Within r²SCAN+SOC, Tl2GeSe2S [C2/m] is found to have a r2SCAN+SOC band gap of 1.35 eV.
Within r²SCAN+SOC, FeAlH3 [Cmcm] is found to have a r2SCAN+SOC band gap of 0.31 eV.
Within r²SCAN+SOC, RbYSnCl6 [P312] is found to have a r2SCAN+SOC band gap of 4.01 eV.
Ga(SH)S [Pna21] was studied in r²SCAN+SOC, where its r2SCAN+SOC band gap equals 3.08 eV.
C13H11ClF2N2O3 [P-1] was studied in r²SCAN+SOC, where its r2SCAN+SOC band gap equals 2.86 eV.
KVO3 [P21/m] was studied in r²SCAN+SOC, where its r2SCAN+SOC band gap equals 2.83 eV. Experiment gives KVO3 (Pbcm) a band gap of 3.1 eV (powder, 295 K, diffuse reflectance).
Cs2SrPbBr6 [P4/mmm] was studied in r²SCAN+SOC, where its r2SCAN+SOC band gap equals 1.60 eV.
Na2Bi(AsO4)(CO3) [P21/m] was studied in r²SCAN+SOC, where its r2SCAN+SOC band gap equals 3.51 eV.
C11H6F5NO2 [P-1] was studied in r²SCAN+SOC, where its r2SCAN+SOC band gap equals 2.87 eV.
Within r²SCAN+SOC, orthopyroxene magnesium metagermanate is found to have a r2SCAN+SOC band gap of 3.84 eV. In experiments on MgGeO3 (Pbca), the optical gap is 5.68 eV (polycrystal, 295 K, diffuse reflectance).
Na3Sr2TaO6 [C2/m] was studied in r²SCAN+SOC, where its r2SCAN+SOC band gap equals 4.36 eV.
Within r²SCAN+SOC, C9H4Br3N [P21/c] is found to have a r2SCAN+SOC band gap of 2.91 eV.
Within r²SCAN+SOC, Sr2Ti3O8 [C2/m] is found to have a r2SCAN+SOC band gap of 3.25 eV.
RbTl2Sn2Cl7 [Imm2] was studied in r²SCAN+SOC, where its r2SCAN+SOC band gap equals 2.31 eV.
HgSc(CO3)2 [P-1] was studied in r²SCAN+SOC, where its r2SCAN+SOC band gap equals 2.88 eV.
Rb3GaF6 [P-1] was studied in r²SCAN+SOC, where its r2SCAN+SOC band gap equals 6.83 eV.